Calculated properties

GaZn₃TlO₆ (R3m); r2SCAN; lattice thermal conductivity in its best direction at 300 K by the Boltzmann equation in r2SCAN: 19.76 W/(m K)
Al₇ScN₈ (Cm); r²SCAN+rVV10; energy of formation: -1.7 eV/atom
PbGe2O6 (P-31m); Boltzmann equation in r²SCAN; ratio of the best direction's lattice thermal conductivity to the worst's at 300 K by the Boltzmann equation in r2SCAN: 1.05; lattice thermal conductivity in its worst direction at 300 K by the Boltzmann equation in r2SCAN: 18.54 W/(m K); mean width of the phonons, as a share of their frequency, in r2SCAN at 300 K: 1.0 %; mean lattice thermal conductivity at 300 K by the Boltzmann equation in r2SCAN: 19.12 W/(m K)
Al₂Co₂Si (P3̄m1), (011̄1) facet, nonmagnetic calculation; r2SCAN; surface energy: 2.0 J/m2
Cu₂YSi₂ (I4/mmm); r2SCAN; volume: 16 Å³/atom
Ni₆TmSi₄ (P6̄m2); r2SCAN; shear modulus: 80 GPa; Young's modulus: 210 GPa
GaBaF₅ (P2₁2₁2₁), (001) facet; r2SCAN; ionization energy: 7.9 eV
cubic AlAs; HSEsol (remark: without LO-TO splitting); top optical phonon: 366 cm-1; vs experiment: highest zone-centre phonon 363 cm⁻¹ (zinc blende, Raman)
ZnSb4O9 (P2/c); r2SCAN; shear modulus: 43 GPa; Young's modulus: 111 GPa
Mg2V4O9 (C2/c); r2SCAN; net moment: 0.0 μB/atom
AuSc₃O (Imma), (100) facet; r²SCAN+rVV10; surface energy: 1.8 J/m2
BiY₂O₂ (I4/mmm), wavelength: 633, thickness: 10; PBEsol, for the best-conducting or the mean polarisation; energy of the lowest plasmon for the best-conducting or the mean polarisation: 2.10 eV
MnPd4 (Cmmm); r2SCAN; mean linear thermal expansion at 300 K in the full quasi-harmonic approximation by r2SCAN: 14.0 10⁻⁶/K; share of the positive part of the expansion at 300 K that modes with a negative Grüneisen parameter cancel, by r2SCAN: 0.00 %
GaAl3P4 (P-43m), start: r²SCAN, carriers: electrons; G0W0 from r²SCAN, with spin-orbit coupling where it matters, at 300 K; density-of-states mass of the electrons by G0W0: 1.05 mₑ
Ag2HgSnSe2S2 (C2); r2SCAN; energy of formation: -0.3 eV/atom
ZrTi2Sb (Cmcm), (010) surface; PBEsol; work function: 3.2 eV
Mg₂NF (I4₁/amd); AMSET without the carriers' screening of phonons (r²SCAN's bands fitted to HSE06's, with spin-orbit coupling); share of polar phonons in the pure crystal's scattering of holes at 900 K: 98 %; ratio of the best axis's peak power factor with holes at 900 K by AMSET to the worst axis's at that doping: 4.8; peak power factor with holes at 900 K by AMSET along the best axis: 8.6 μW/(cm K²); conductivity with 10¹⁹ holes per cm³ at 900 K by AMSET: 1 S/cm; mobility with 10¹⁹ holes per cm³ at 900 K by AMSET: 1 cm²/(V s)
MgGaTiP₃O₁₂ (R3c), temperature: 300; Boltzmann equation in PET-MAD, on a structure that the potential relaxed and DFT didn't; share of the lattice thermal conductivity that is tunnelling between modes at 300 K by the Boltzmann equation in a learned potential: 23.18 %; share of the heat-carrying phonons' scattering that is by four-phonon collisions at 300 K by the Boltzmann equation in a learned potential: 11.4 %; free path beyond which half of the heat is carried at 300 K by the Boltzmann equation in a learned potential: 33.7 nm; lattice thermal conductivity along a at 300 K by the Boltzmann equation in a learned potential: 3.16 W/(m K); lattice thermal conductivity along b at 300 K by the Boltzmann equation in a learned potential: 3.16 W/(m K); lattice thermal conductivity along c at 300 K by the Boltzmann equation in a learned potential: 2.82 W/(m K)
Ag₅Pd₃ (Cmmm); r²SCAN+rVV10; width of the hyperbolic range of photon energy: 0.00 eV; chroma C*: 5; lightness L*: 79; redness a*: 2; yellowness b*: 5; least plasma energy over polarisations: 6.71 eV
Ta4NbC4 (I4/m); Ziman's formula (on r²SCAN's electron-phonon coupling, with PBEsol's spin-orbit correction); rise of the phonon-limited resistivity with temperature at 300 K in r2SCAN, with any correction for spin-orbit coupling: 0.430 % per K
Al₂Fe₃Si₃ (P1̄); strained cells' levels (r²SCAN, without spin-orbit coupling); holes' deformation potential: 2.8 eV
ScLiSiO₄ (Pnma); a learned potential, Reuss's bound at 300 K, on a structure that the potential relaxed and DFT didn't; Reuss bulk modulus at 300 K by a learned potential: 112.0 GPa; vs experiment: bulk modulus 118 GPa (olivine, single crystal, 300 K, isothermal, K' fixed at 4, high-pressure X-ray diffraction)
PtHfSi (Pnma), (101) facet; r2SCAN; surface energy: 2.3 J/m2
Sn₃Ca₅O (I4/mcm); r²SCAN, with independent particles; film's extinction coefficient k at 248 nm: 1.60; film's refractive index n at 248 nm: 1.48
La3Sb2O (Pnma); r²SCAN+rVV10 (remark: the magnetic order is undecided); largest atomic moment: 0.02 μB; magnetisation: 0.02 T; size of the spin polarisation at Fermi level: 2 %
Rb₂SiAs₂ (Ibam); strained cells' levels (r²SCAN, without spin-orbit coupling); holes' deformation potential: 1.2 eV
PaSc (P-6m2); r²SCAN+rVV10; bulk modulus: 74 GPa
HgY₃Se₂ (Immm); the Boltzmann equation for a metal (r²SCAN, scaled by Ziman's formula, with PBEsol's spin-orbit correction); phonon-limited resistivity at 77 K by Ziman's formula in r2SCAN, with any correction for spin-orbit coupling: 7.94 μΩ cm
CdK₂O₂ (Pbcn); r2SCAN; volume: 19 Å³/atom; vs experiment: volume 19.20 Å³/atom (diffraction)
Al₂Nb (Pnma); r2SCAN; resistivity at 300 K of a square wire 8 nm wide in r2SCAN, with any correction for spin-orbit coupling: 43.6 μΩ cm; Drude lifetime of the electrons at 300 K in r2SCAN, with any correction for spin-orbit coupling: 13.9 fs; phonon-limited resistivity at 77 K by Ziman's formula in r2SCAN, with any correction for spin-orbit coupling: 2.86 μΩ cm; plasma energy in r2SCAN: 3.62 eV; rise of the phonon-limited resistivity with temperature at 300 K in r2SCAN, with any correction for spin-orbit coupling: 0.390 % per K; ratio of the highest to the lowest resistivity by direction in r2SCAN, with any correction for spin-orbit coupling: 1.71
HgLi₂SiSe₄ (I4̄2m); r2SCAN; shear modulus: 16 GPa; Young's modulus: 43 GPa
KLi2As (Pmmn); r²SCAN+rVV10; energy of formation: -0.7 eV/atom